First-principles data

With r²SCAN, we obtain for Mo2Si (I4/mcm, No. 140) a formation enthalpy of -0.32 eV per atom.
Calculations on MoSbBi (I4/mmm, No. 139) with r2SCAN+D3(BJ) yield a formation enthalpy of 0.10 eV per atom.
Calculations on ZnTa5 (P-62m, No. 189) with r2SCAN+SOC yield a formation enthalpy of 0.23 eV per atom.
Calculations on TiW2HfO8 (Imm2, No. 44) with LDA (remark: doubtful: it includes the strain energy of another functional's geometry) yield a formation enthalpy of -2.90 eV per atom.
With GGA-PBEsol, we obtain for L12 YPd3 (Pm-3m) a formation enthalpy of -0.86 eV per atom. Measurements on it find a formation enthalpy of -316 kJ/mol (give or take 0.067, by direct synthesis calorimetry).
With PET-OMAD-S (machine-learned potential), we obtain for SrLuAuS3 (Cmcm) a formation enthalpy of -1.50 eV per atom.
Calculations on titanium(II) sulfide (Cmcm, No. 63) with MACE-MPA-0 (machine-learned potential) yield a formation enthalpy of -1.45 eV per atom. Experiment gives TiS (P63/mmc) a formation enthalpy of -65 kcal/mol (298 K).
Calculations on Pb4STe3 (R-3m, No. 166) with r²SCAN yield a formation enthalpy of -0.54 eV per atom.
With LDA, we obtain for ZnScPO (P4/nmm, No. 129) (remark: doubtful: it includes the strain energy of another functional's geometry) a formation enthalpy of -1.86 eV per atom.
With rev-vdW-DF2, we obtain for CdCs2S2 (Ibam, No. 72) a formation enthalpy of -1.14 eV per atom.
With r²SCAN, we obtain for Nb4CN3 (P-3m1, No. 164) a formation enthalpy of -1.15 eV per atom.
Calculations on CaLaIr (P3m1) with TPSS yield a formation enthalpy of -0.31 eV per atom.
With SCAN, we obtain for Ca3GeO (Imma) (remark: doubtful: it includes the strain energy of another functional's geometry) a formation enthalpy of -1.74 eV per atom.
With GGA-PBEsol, we obtain for platinum digermanide (Fm-3m, No. 225) a formation enthalpy of -0.35 eV per atom.
With MACE-MPA-0 (machine-learned potential), we obtain for lanthanum copper oxysulfide (Cmme, No. 67) a formation enthalpy of -2.12 eV per atom.
With HSE, we obtain for V2O2IBr3 (P1, No. 1) (remark: doubtful: it includes the strain energy of another functional's geometry) a formation enthalpy of -1.62 eV per atom.
With r2SCAN+D3(BJ), we obtain for NbTaCu2O6 (C2/m, No. 12) a formation enthalpy of -2.18 eV per atom.
Calculations on PdNi3 (I4/mmm, No. 139) with RPA@PBEsol (remark: doubtful: it includes the strain energy of another functional's geometry) yield a formation enthalpy of -0.01 eV per atom.
With LDA, we obtain for Sr4NBiO (I4mm, No. 107) a formation enthalpy of -1.49 eV per atom.
Calculations on Pt3SrO6 (Cmmm, No. 65) with LDA (remark: doubtful: it includes the strain energy of another functional's geometry) yield a formation enthalpy of -1.34 eV per atom.
Calculations on Bi2BaS4 (R-3m, No. 166) with LDA yield a formation enthalpy of -0.92 eV per atom.
With MACE-MPA-0 (machine-learned potential), we obtain for W3Rh5 (Amm2) a formation enthalpy of -0.21 eV per atom.
With LDA, we obtain for AgTiZr (I4mm, No. 107) a formation enthalpy of -0.09 eV per atom.
With MACE-MPA-0 (machine-learned potential), we obtain for SnLi2GeAs2 (P1, No. 1) a formation enthalpy of -0.23 eV per atom.
With r2SCAN+D4, we obtain for ThOHI (R-3m, No. 166) a formation enthalpy of -2.40 eV per atom.
Calculations on Ga3Co4Fe (P4/mmm, No. 123) with HSE (remark: doubtful) yield a formation enthalpy of -0.23 eV per atom.
With r2SCAN+D3(BJ), we obtain for Al4GaSb5 (I-4, No. 82) (remark: doubtful: it includes the strain energy of another functional's geometry) a formation enthalpy of -0.22 eV per atom.
Calculations on AlGa2AuIr2Ti3 (Amm2, No. 38) with SevenNet-0 (machine-learned potential) yield a formation enthalpy of -0.73 eV per atom.
Calculations on indium sulfide bromide (P3m1, No. 156) with LDA (remark: doubtful: it includes the strain energy of another functional's geometry) yield a formation enthalpy of -0.88 eV per atom.
With SevenNet-0 (machine-learned potential), we obtain for Ni2TaHf3 (Fmm2, No. 42) a formation enthalpy of -0.32 eV per atom.
Calculations on Al2CS (P-4m2) with GGA-PBEsol yield a formation enthalpy of -0.53 eV per atom.
With r²SCAN, we obtain for CdSn4SeTe4 (I4mm) a formation enthalpy of -0.31 eV per atom.